Calculated properties

LuInNb2O8 [#8] / r²SCAN (remark: without LO-TO splitting) / top optical phonon 879 cm⁻¹
CaAuInGa [C2/m] / HSE06 (remark: without LO-TO splitting) / top optical phonon 200 cm⁻¹
BaAgZn6 [#123] / GGA-PBEsol (remark: without LO-TO splitting) / top optical phonon 192 cm⁻¹
PtSSe [#156], 4 GPa / rVV10 (remark: without LO-TO splitting) / top optical phonon 311 cm⁻¹
Cr2Sn [#139] / GGA-PBEsol (remark: without LO-TO splitting) / top optical phonon 332 cm⁻¹
monoclinic gallium(III) sulfide [#9], -1% uniaxial deformation along [010] / PET-OMat-S (machine-learned potential) (remark: without LO-TO splitting) / top optical phonon 388 cm⁻¹ [measured: unstrained Ga2S3 (Cc): highest zone-centre phonon = 411 cm⁻¹ (powder, infrared spectroscopy)]
BeHg2ZnTe4 [#25] / GGA-PBEsol (remark: without LO-TO splitting) / top optical phonon 421 cm⁻¹
Zn2ZrO4 [#74] / r²SCAN (remark: without LO-TO splitting) / top optical phonon 668 cm⁻¹